Calculated properties

Within HSE12s, 1T-tantalum(IV) selenide is found to have a calculated bandgap of 0.00 eV. In experiments on TaSe2 (P63/mmc), the band gap is 0 eV (a metal, no gap).
Within r²SCAN+D3(BJ), the (11-20) surface of KRhSe2 (R3m) (3.8 Å film) is found to have an electron work function of 3.72 eV.
Within DFT-HSE06, the NaTl2CrCl6 (10-10) surface (#164) (11.9 Å film) is found to have an ionization potential (IP) of 7.43 eV.
Within r²SCAN+D3(BJ), the RbSr2BiO5 (100) surface (#71) (8.5 Å film) is found to have a CBM depth below vacuum of 2.75 eV.
Within HISS, the (10-10) surface of CaAg4ZnGa2 (R-3m) (6.4 Å film) (remark: doubtful: it includes the strain energy of another functional's geometry) is found to have a surface formation energy of 0.79 J m-2.
Within DFT-r2SCAN, the MgScHf (100) surface (#129) (11.1 Å film) is found to have a DOS within ~0.2 eV of E_F of 1.004 states/eV per atom.
A neutral Ni vacancy (VNi) (6-fold site) in CeNi4B (#191) (36-atom cell, from the pure elements) was studied in DFT-PBEsol, where its defect formation enthalpy ΔH_f equals 1.38 eV.
Within N12, Mn4NiPd5Cu2 (#139) is found to have a DOS within ~0.4 eV of E_F of 0.482 states/eV per atom, a spin polarization P close to the Fermi level of -29.31 % and a maximum local spin moment of 3.725 μ_B.
NaLiSiH6 (#149) was studied in GW (G0W0 from r²SCAN), where its calculated widest band gap in the vicinity of the Fermi level equals 4.832 eV and its calculated E_LUMO − E_HOMO equals 4.832 eV.
Within DFT-PBEsol, a neutral Fe-on-Ni antisite (FeNi) in FeCo3Ni3 (#176) (28-atom cell) is found to have a DOS within ~0.4 eV of E_F of 0.886 states/eV per atom, a spin polarization P close to the Fermi level of -43.29 %, a net spin magnetization integrated over the cell of 38.71 μ_B and a maximum local spin moment of 2.630 μ_B.
Within OFR2, Sn substituting for Ti (site 1 of 2) in Ti3C2O (C2/m) (1 in 18) is found to have a DOS within ~0.4 eV of E_F of 0.350 states/eV per atom.
Within DFT-HSE06, S substituting for Se (next to 2 Cd and 2 Zn) in Cd2Hg2ZnSe5 (I-4m2) (20% S) is found to have a cell length a of 4.243 Å, a lattice constant c of 30.22 Å, an average bond length at the dopant site (4 nearest neighbors) of 2.495 Å and a change in cell volume per atom of -2.673 %.
the M'-gadolinium orthotantalate (010) surface (10.9 Å film) was studied in DFT-r2SCAN, where its maximum local spin moment equals 6.751 μ_B.
Within PBEsol+D3(BJ), the Cs2PbZn2S4 (010) surface (#12) (6.1 Å film) is found to have a calculated bandgap of 1.80 eV.
the CoNi3Cu2 (11-20) surface (#156) (7.4 Å film) was studied in DFT-r2SCAN, where its surface formation energy equals 2.29 J m-2.
Within DFT-HSE06, the LuBiO4 (010) surface (#15) (10.9 Å film) is found to have an ionization potential (IP) of 8.25 eV.
Within DFT-PBEsol, the (11-20) surface of Zr3NbN4 (R-3m) (4.8 Å film) is found to have a surface formation energy of 2.85 J m-2.
Within CHGNet 0.3.0 (machine-learned potential), Pb4Sn4Se2SbTe5 (Cm) (close pair) is found to have a pair association energy (negative favors association) of -0.060 eV.
MnAu6Cd2 (C2/m) was studied in DFT-PBEsol (remark: not the ground state), where its DOS within ~0.4 eV of E_F equals 0.295 states/eV per atom, its spin polarization P close to the Fermi level equals -4.41 % and its maximum local spin moment equals 4.043 μ_B.
Within DFT-r2SCAN, Bi replacing Si (BiSi) (9-fold site) in ZrNiAl-type ScRuSi (1 in 9) is found to have a DOS within ~0.4 eV of E_F of 0.315 states/eV per atom.
Within OFR2, NbTe2 (P63/mmc) (remark: doubtful: it includes the strain energy of another functional's geometry) is found to have a ΔE_f of -0.50 eV per atom.
the Mo3Cr (110) surface (#123) (4.3 Å film) was studied in vdW-DF3-opt2, where its electron work function equals 4.75 eV.
the Y3PdAg2 (11-20) surface (#164) (5.0 Å film) was studied in r²SCAN+SOC (remark: doubtful: it includes the strain energy of another functional's geometry), where its surface formation energy equals 1.03 J m-2.
Within DFT-r2SCAN, the LaNi2Ga (10-10) surface (#194) (7.2 Å film) (remark: doubtful) is found to have a DOS within ~0.2 eV of E_F of 0.622 states/eV per atom.
TaNbW14 (Cmmm) was studied in DFT-HSE06, where its DOS within ~0.4 eV of E_F equals 0.298 states/eV per atom.
Within DFT-r2SCAN, Hf2Co2Zn (#71) is found to have a ΔE_f of -0.28 eV per atom.
Hf4Fe2PdPtSb4 (I-4) was studied in PET-OMat-S (machine-learned potential), where its isotropic aggregate V_S equals 2.468 km/s and its elastic-constant Debye temperature T_D equals 301.6 K.
A neutral In vacancy (VIn) in Hf6PdIn2 (#189) (27-atom cell, from the pure elements) was studied in DFT-r2SCAN, where its defect formation enthalpy ΔH_f equals 2.79 eV.
Within r²SCAN+D4, strontium trisulfide (#113) is found to have a calculated direct gap E_g,dir of 1.918 eV.
Li2ZnHfS4 (#111) was studied in DFT-PBEsol, where its Hill shear modulus equals 14.23 GPa, its Young's modulus E in the Hill approximation equals 38.53 GPa, its C11 equals 59.96 GPa, its C12 equals 42.83 GPa, its C13 equals 34.94 GPa and its C33 equals 52.62 GPa.
Within HSE12, the (11-20) surface of Cd3HgS2Se2 (R3m) (10.5 Å film) is found to have a CBM depth below vacuum of 4.22 eV.
Within DFT-r2SCAN, the hexagonal gadolinium oxysulphide (11-20) surface (#164) (7.6 Å film) is found to have a maximum local spin moment of 6.902 μ_B.